Simulation summary

Calculations on GaAl2P2As in P3m1 with GLLB-SC yield an effective mass of electrons of 0.34 mₑ.

Calculations on AlCu in Pmmn (at the lattice parameters of PtCu) with DFT-PBEsol yield a density of states within about 0.2 eV of the Fermi energy of 0.257 states/eV per atom, an avg. Fermi velocity vF of 9.031 10⁵ m/s, a direction-averaged Drude plasma frequency of 6.990 eV and an orientation-averaged ρλ product of 10.27 10⁻¹⁶ Ω m².

With DFT-r2SCAN, we obtain for TaRhRu2 in P4/mmm an elastic stiffness c13 of 234.0 GPa, an elastic stiffness c33 of 411.8 GPa, an elastic stiffness c44 of 206.9 GPa, a direction-averaged Drude plasma frequency of 7.023 eV, a ħω_p,ab of 7.065 eV and a ħω_p,c of 6.939 eV.

With PBE+D3, we obtain for AuZn2 in Fm-3m a density of states within about 0.2 eV of the Fermi energy of 0.360 states/eV per atom and an avg. Fermi velocity vF of 11.37 10⁵ m/s.

Calculations on antifluorite Li2O with DFT-PBEsol yield an a-axis length of 4.586 Å, a ρ of 2.058 g/cm3, a mean nearest-neighbour distance of 1.986 Å, a minimum distance from Li to its nearest neighbors of 1.986 Å and a longest Li bond length in the first coordination shell of 1.986 Å. In the lab, it shows a = 4.61 Å (fluorite) and a density of 2013 kg/m³ (298 K).

Calculations on TiB2 in P6/mmm (on the lattice of ZrB2) with DFT-PBEsol yield a density of states within about 0.2 eV of the Fermi energy of 0.155 states/eV per atom and an avg. Fermi velocity vF of 4.400 10⁵ m/s.

Calculations on β-NaN3 (relaxed from R3m) with WC yield a formation enthalpy of -0.13 eV atom⁻¹. Measurements on it find a formation enthalpy of 21.7 kJ/mol, or 0.0562 eV/atom (298.15 K).

Calculations on body-centered tetragonal In (strained +3% in shear between [001] and [100]) with DFT-PBEsol (remark: doubtful) yield a dimensionless electron–phonon coupling λel-ph of 0.928 and an electronic mean free path at T = 300 K of 9.502 nm. When unstrained In (I4/mmm) is measured, the electron–phonon coupling constant is 0.805 (tunnelling).

Calculations on Ti2ZrC3 in I4/mmm with PET-OMAD-S (machine-learned potential) yield a compression modulus of 236 GPa.

Calculations on VB2 in P6/mmm (at the lattice parameters of TaB2) with DFT-r2SCAN yield a 300 K lattice-scattering resistivity in the basal plane of 31.29 micro-ohm cm, a phonon-limited resistivity along the c axis at 300 K of 22.67 micro-ohm cm, a dimensionless electron–phonon coupling λel-ph of 0.656 and an electronic mean free path at T = 300 K of 2.995 nm. In the lab, unstrained VB2 (AlB2 type, P6/mmm) shows a resistivity of 16 μΩ cm (293 K). In the lab, unstrained VB2 (P6/mmm) shows a resistivity of 13 μΩ cm.

With GW (G0W0@PBE), we obtain for rock-salt PbSe in Fm-3m a calculated band gap of 0.61 eV. Experiment gives it a band gap of 0.27 eV (halite).

With DFT (LDA), we obtain for PtCuAl2 in P-6m2 a formation enthalpy of -0.44 eV atom⁻¹.

With DFT-r2SCAN, we obtain for NaNCO in R3m (at a pressure of 5 GPa) a directionally averaged hole effective mass (harmonic mean) of 1.963 mₑ.

Calculations on LaAl6 in Pm-3m with DFT (LDA) yield a formation enthalpy of 0.59 eV atom⁻¹.

With DFT-PBEsol, we obtain for hexagonal InGaO3 in P63/mmc (+0.8% uniaxial strain along [0001]) an a-axis length of 3.321 Å, a lattice constant c of 12.16 Å, a ρ of 6.651 g/cm3, a mean nearest-neighbour distance of 1.995 Å, a minimum distance from Ga to its nearest neighbors of 1.917 Å and a longest Ga bond length in the first coordination shell of 1.974 Å. In experiments on unstrained InGaO3 (P63/mmc), a = 3.31, c = 12.039 Å (database record of J. Inorg. Nucl. Chem. 30).

Calculations on TiNbN in P3m1 with DFT-PBE yield a formation enthalpy of -1.26 eV atom⁻¹.

Calculations on α-AlF3 (-1.5% (0001) biaxial strain) with DFT-PBEsol yield an elastic strain energy of 1.697 meV atom⁻¹ and a direction-averaged in-plane stress σip (positive for tension) of -0.878 GPa.

With GW (G0W0@PBEsol), we obtain for zinc-blende GaAs in F-43m a calculated band gap of 1.19 eV. Experiment gives it a band gap of 1.42 eV (sphalerite, 298 K).

With DFT-HSE06, we obtain for CoTe in P6_3/mmc (at the lattice parameters of RhTe) a calculated band gap of 0.00 eV.

Calculations on Pt in Fm-3m with WC+SOC yield a density of states within about 0.4 eV of the Fermi energy of 1.371 states/eV per atom.

Calculations on B2AlNP2 in Imm2 with revPBE+D3(BJ) yield a calculated band gap of 0.00 eV.

Calculations on Na in Im-3m (-1% biaxial strain in the (110) plane) with PET-MAD-S 1.6 (machine-learned potential) yield an average volume per atom of 37.1 A^3/atom. In experiments on unstrained Na (Im-3m), the volume is 37.98 Å³/atom (78 K, diffraction).

Calculations on ReC2 in P6_3/mmc (at the lattice parameters of ReB2) with PET-OMAD-S (machine-learned potential) (remark: without LO-TO splitting) yield a highest optical phonon frequency at Γ of 574 cm-1.

Calculations on α′-Ag3In in Pm-3m (-1.5% biaxial strain in the (001) plane, other dimensions held) with DFT-PBEsol (remark: without LO-TO splitting) yield a highest optical phonon frequency at Γ of 171 cm-1.

Calculations on half-Heusler ScAuSn in F-43m with DFT-PBEsol yield an average volume per atom of 22.0 A^3/atom. In experiments on it, the volume is 22.04 Å³/atom (diffraction).

With DFT-PBEsol, we obtain for rock-salt PbS (+3% (001) biaxial strain) a lowest zone-center optical phonon frequency (negative if imaginary) of -50.73 cm-1.

Calculations on WZ InP with DFT-PBEsol yield a ρ of 4.770 g/cm3, a mean nearest-neighbour distance of 2.543 Å, an a-axis length of 4.149 Å, a lattice constant c of 6.810 Å and a ⟨d⟩ from the In site to its 4 NNs of 2.545 Å. Experiment gives InP (F-43m) a density of 4.78 g/cm³ (single crystal, 298 K). Experiment gives InP (P63mc) a = 4.142, c = 6.801 Å (nanostructure, X-ray diffraction).

With PET-OMat-S (machine-learned potential), we obtain for AlBN2 in P3m1 ([1-100] axis strained by -2.25%, remaining dimensions unchanged) an elastic strain energy of 5.705 meV atom⁻¹ and a uniaxial stress (+ tensile, − compressive) of -10.00 GPa.

Calculations on rhombohedral Sb (at a pressure of 1.5 GPa) with PBE+SOC yield a calculated band gap of 0.00 eV. When Sb (amorphous) at ambient pressure is measured, the band gap is 0.1 eV.

Calculations on B2 NiAl with DFT-PBEsol yield a compression modulus of 173 GPa. Measurements on it find a bulk modulus of 166 GPa.

Calculations on rutile MgF2 in P42/mnm (at 2 GPa) with DFT-PBEsol yield a calculated band gap of 7.01 eV. Experimentally, MgF2 (P42/mnm) at ambient pressure has a band gap of 12.4 eV (reflectance).

With DFT-r2SCAN, we obtain for hexagonal ZnS (+0.75% (0001) biaxial strain) an average volume per atom of 19.8 A^3/atom. Measurements on unstrained ZnS (P63mc) find a volume of 19.81 Å³/atom (diffraction).